First-principles data

r2SCAN gives an interstitial Co atom in monoclinic Ga2S3 in Cc, no. 9 an excess volume of the cell with one added Co atom over the pristine cell of 8.2 Å^3 and a net cell magnetic moment change ΔM for one added Co atom of 1.05 μB.
HSE06 predicts that Y16Bi15VO48 in P1 has a theoretical E_g of 3.16 eV.
r2SCAN gives Sr2Au3Si in Pmm2, no. 25 a K_0 of 60 GPa.
r2SCAN predicts that Ca2ZnSi2O7 in P-421m, no. 113 has a low-frequency dielectric constant of 10.8. Measurements on Ca2ZnSi2O7 (P-421m) find a static permittivity of 11 (polycrystal, microwave measurement).
PBEsol predicts that TiTa3C4 in Pm-3m, no. 221 has a formation energy from the elements of -0.78 eV per atom.
r2SCAN predicts that Gd3Te4 in C2/m, no. 12 has a density of 6.81 g/cc, an energy relative to competing phases of -16 meV/atom, a cohesive energy per atom of 4.68 eV per atom and a N(E_F) of 0.35 per eV per atom.
r2SCAN gives PaP in Fm-3m, no. 225 a total magnetic moment per atom of 0.00 μ_B/atom.
r2SCAN predicts that Ti3C2As in P63/mmc, no. 194 (face: (0 0 1), rich: As) has a surface formation energy of the most stable termination of the (001) facet at the upper limit of the arsenic chemical potential of 0.85 J m-2 and a Φ of the (001) surface (lowest-energy termination, As-rich limit) of 5.60 eV.
the study of a defect (r2SCAN, against HSE06's band edges) predicts that an interstitial S atom in ZnBeSi2N4 in I-4, no. 82 has a formation energy of the defect with the Fermi level at mid-gap, under growth conditions that favour it of 8.59 eV and an interstitial E_f at E_F = E_g/2 (elemental chemical potential) of 6.81 eV.
r2SCAN predicts that CsPt in P63/mmc has a formation energy from the elements of -0.10 eV per atom.
r2SCAN+rVV10 gives the Mg4HgS5(100) surface in Cmc21, no. 36 a semilocal ionisation potential IP = E_vac − E_V of 6.61 eV and a semi-local DFT electron affinity (EA) of 3.83 eV.
r2SCAN predicts that RbMgBO3 in P213, no. 198 has a self-trapped hole (STH) level above E_v of 2.81 eV and a STH binding energy of 1.027 eV.
r2SCAN+rVV10 predicts that the Ga2TeS5(01-2) surface in P1, no. 1 has a surface formation energy of 0.42 J m-2.
the study of adsorption in HSE06+D4 (starting from r2SCAN's structures) predicts that the (100) surface of Bi2WO6 in Aea2 has a ΔE_ads(OH) at the HSE06-D4 level of 1.60 eV.
r2SCAN+rVV10, against HSE06's band edges predicts that a substitutional N impurity at the O site in β-PbO in Pbcm, no. 57 has a defect-related photoluminescence (PL) peak energy of 1.41 eV and a classical carrier capture barrier ΔE_b of 1.16 eV.
r2SCAN, for its lowest face gives Hf3FeN in Cmcm a surface energy of 1.96 J m-2 and a WF of 3.91 eV.